{"compound": "tetragonal Pd9Pt2Zn", "space_group": "P4/mmm", "method": "DFT (r2SCAN)", "shear modulus [GPa]": 55.7, "Young's modulus [GPa]": 152, "Poisson ratio": 0.37, "density [g/cm³]": 13.2, "hydrostatic bulk modulus [GPa]": 192, "universal anisotropy index": 1.1}
{"compound": "monoclinic CuMgP2O7", "space_group": "C2", "method": "DFT (r2SCAN)", "shear modulus [GPa]": 58.4, "Young's modulus [GPa]": 151, "Poisson ratio": 0.29, "density [g/cm³]": 3.69, "hydrostatic bulk modulus [GPa]": 113, "universal anisotropy index": 0.91}
{"compound": "rhombohedral MgAl2O4", "space_group": "R3m", "experiment": "MgAl2O4 (Fd-3m): shear modulus = 106 GPa (294 K, impulse excitation of vibration), Young's modulus = 260 GPa (ceramic), Poisson's ratio = 0.28 (300 K, isotropic, derived from measured elastic moduli); MgAl2O4 (spinel, Fd-3m): density = 3.55 g/cm³ (given as specific gravity), bulk modulus = 195 GPa (isothermal)", "method": "DFT (r2SCAN)", "shear modulus [GPa]": 110, "Young's modulus [GPa]": 279, "Poisson ratio": 0.27, "density [g/cm³]": 3.58, "hydrostatic bulk modulus [GPa]": 200, "universal anisotropy index": 0.90}
{"compound": "Co", "space_group": "Fm-3m", "experiment": "Young's modulus = 199.7 GPa (β (fcc), 298 K), Poisson's ratio = 0.337 (β (fcc), 298 K), density = 8.8 g/cm³ (fcc, 298 K), bulk modulus = 182 GPa (300 K); Co (P63/mmc): shear modulus = 76.5 GPa", "method": "DFT (r2SCAN)", "shear modulus [GPa]": 108, "Young's modulus [GPa]": 276, "Poisson ratio": 0.28, "density [g/cm³]": 9.03, "hydrostatic bulk modulus [GPa]": 213, "universal anisotropy index": 1.6}
{"compound": "monoclinic Nb9WO25", "space_group": "C2", "method": "r2SCAN+U", "shear modulus [GPa]": 67.5, "Young's modulus [GPa]": 178, "Poisson ratio": 0.32, "density [g/cm³]": 4.88, "hydrostatic bulk modulus [GPa]": 160, "universal anisotropy index": 1.1}
{"compound": "tetragonal TiCoIrGe", "space_group": "I-4m2", "method": "DFT (r2SCAN)", "shear modulus [GPa]": 82.7, "Young's modulus [GPa]": 222, "Poisson ratio": 0.34, "density [g/cm³]": 11.6, "hydrostatic bulk modulus [GPa]": 233, "universal anisotropy index": 1.4}
{"compound": "K6SnI8", "space_group": "Fm-3m", "method": "r2SCAN+rVV10", "shear modulus [GPa]": 6.2, "Young's modulus [GPa]": 15.9, "Poisson ratio": 0.28, "density [g/cm³]": 3.37, "hydrostatic bulk modulus [GPa]": 11.9, "universal anisotropy index": 2.2}
{"compound": "tetragonal Y2ScAuO", "space_group": "P4/mmm", "method": "DFT (r2SCAN)", "shear modulus [GPa]": 57.7, "Young's modulus [GPa]": 146, "Poisson ratio": 0.27, "density [g/cm³]": 7.48, "hydrostatic bulk modulus [GPa]": 105, "universal anisotropy index": 0.14}